DFT results

Within r2SCAN+rVV10, tetragonal ThLa4 (I4/mmm) is found to have a formation energy of 0.01 eV/atom.

Within r2SCAN+rVV10, antifluorite K2Se (Fm-3m) is found to have a computed band gap of 2.49 eV.

cubic Li3PS4 (I-43m) was studied in HSE, where its computed band gap equals 2.98 eV.

cubic NiCs2H6 (Fm-3m) was studied in the Bethe-Salpeter equation (on r2SCAN's bands), where its binding energy of the lowest singlet exciton by the Bethe-Salpeter equation equals 2.693 eV, its height of the first bright exciton above the lowest singlet equals 1753 meV, its total oscillator strength of the first bright exciton equals 5.41 per nm³ and its height of the lowest singlet exciton above the lowest triplet equals 402.9 meV.

Within r2SCAN+rVV10, trigonal Tl2SeO3 (P-3) (remark: without LO-TO splitting) is found to have a highest zone-center phonon of 784 cm-1.

Na15Pb4 (I-43d) was studied in r²SCAN, where its volume equals 30.3 Å³/atom. In the lab, it shows a volume of 30.89 Å³/atom (diffraction).

Within GGA-PBEsol, YIr2Si2 (I4/mmm) is found to have a phonon-limited resistivity at 300 K along the best direction of 11.03 μΩ cm, a ratio of the highest to the lowest resistivity by direction of 2.25, a phonon-limited resistivity at 77 K by Ziman's formula of 2.52 μΩ cm, a rise of the phonon-limited resistivity with temperature at 300 K of 0.38 % per K, a Drude lifetime of the electrons at 300 K of 14.1 fs and a plasma energy in PBEsol of 4.45 eV.

Within r²SCAN, HgCdSe2 (P3m1) is found to have a density of 6.70 g/cm³ and an energy above competing phases of 9 meV/atom.

Ca3YBC5 (Pm) was studied in r²SCAN, where its magnetic moment equals 0.00 μB/atom.

Sr5Ga5Si3H2 (R3m) was studied in GGA-PBEsol, where its magnetic moment equals 0.00 μB/atom.

TcIr7 (Fm-3m) was studied in anisotropic Eliashberg theory in PBEsol, where its superconducting temperature by anisotropic Eliashberg theory equals 0.9 K.

Within r²SCAN, monoclinic BaS2C2N2 (C2/c) is found to have a magnetic moment of 0.00 μB/atom.

trigonal Sn2Bi2S5 (P-3m1) was studied in r2SCAN+rVV10, averaged at 300 K, where its mean hole mass equals 0.57 mₑ.

Within HSE06, of the electrons alone, at long wavelengths, CsZnPO4 (Pna21) is found to have a birefringence of 0.011 and a refractive index of 1.577.

Within optB86b-vdW, orthorhombic ZrTe5 (Cmcm) is found to have a volume of 33.5 Å³/atom.

Within vdW-DF3-opt2, orthorhombic LiI·H2O (Pmm2) is found to have a formation energy of -1.14 eV/atom. Measurements on LiI(H2O)1 (phase not stated) find a formation enthalpy of -141.09 kcal/mol, or -1.2237 eV/atom (298 K).

ScCl3 (R-3) was studied in r²SCAN, where its static dielectric constant equals 6.2.

Within r2SCAN+rVV10, hexagonal AuBaAs (P63/mmc) is found to have a volume of 27.0 Å³/atom.

Within r2SCAN+rVV10, rhombohedral CaGeP2S6 (R3) is found to have a magnetic moment of 0.00 μB/atom.

Ca2SiO4 (P212121) (no spin) was studied in r²SCAN, where its formation energy equals -3.29 eV/atom. In experiments on Ca2SiO4 (β (larnite), P21/c), the formation enthalpy is -2255 kJ/mol (298.15 K).

triclinic ZrTl4S4 (P-1) was studied in r2SCAN+rVV10 (remark: without LO-TO splitting), where its highest zone-center phonon equals 322 cm-1.

Nd2Ge2O7 (P41212) (temperature: 300) was studied in Boltzmann equation in PET-OMat, on a structure that the potential relaxed and DFT didn't, where its mean lattice thermal conductivity at 300 K by the Boltzmann equation in a learned potential equals 2.59 W/(m K), its lattice thermal conductivity in its best direction at 300 K by the Boltzmann equation in a learned potential equals 2.60 W/(m K), its lattice thermal conductivity in its worst direction at 300 K by the Boltzmann equation in a learned potential equals 2.58 W/(m K), its ratio of the best direction's lattice thermal conductivity to the worst's at 300 K by the Boltzmann equation in a learned potential equals 1.01, its mean lattice thermal conductivity with one isotope of each element at 300 K by the Boltzmann equation in a learned potential equals 2.60 W/(m K) and its mean width of the phonons, as a share of their frequency, at 300 K by the Boltzmann equation in a learned potential equals 2.4 %.

Within r²SCAN, tetragonal ZnNaP (P4/nmm) is found to have a hole mass in the heaviest direction of 2.74 mₑ, a holes' distance to the next band at their edge of 0.00 eV, an electrons' least distance to the next band, among the states near their edge of 0.46 eV, a holes' least distance to the next band, among the states near their edge of 0.00 eV, a distance from the electrons' edge to the other spin's of 0.00 eV and a distance from the holes' edge to the other spin's of 0.00 eV.

Within GGA-PBEsol, orthorhombic Pd5La (Cmmm) is found to have a logarithmic mean energy of the phonons that couple of 11.2 meV and a product of λ and the phonons' mean square energy of 28 meV².

rhombohedral TiScN2 (R-3m) was studied in r²SCAN, where its resistivity at 300 K equals 15.3 μΩ cm.

orthorhombic RhNbSi (Pnma) was studied in r²SCAN, where its formation energy equals -0.93 eV/atom.

NaCuO2 (C2/m) was studied in HSE, where its magnetic moment equals 0.00 μB/atom.

rhombohedral Ni6Co6LaB6 (R-3m) was studied in a learned potential, Reuss's bound at 300 K, on a structure that the potential relaxed and DFT didn't, where its Reuss bulk modulus at 300 K by a learned potential equals 202.6 GPa.

hexagonal AlCsF4 (P-62m) was studied in r²SCAN, where its formation energy equals -3.65 eV/atom.

Within r²SCAN, YCoC2 (Amm2) is found to have a spin polarisation of the current, negative for the minority spin of 0.0 %.

Within HSE, tetragonal SnNa4Se4 (P-421c) is found to have a computed band gap of 2.48 eV. When SnNa4Se4 (tetragonal) is measured, the band gap is 2.17 eV (single crystal).

Within r2SCAN, from the optical spectrum, cubic AgNaSb (F-43m) is found to have a plasma energy of the free electrons of 5.16 eV.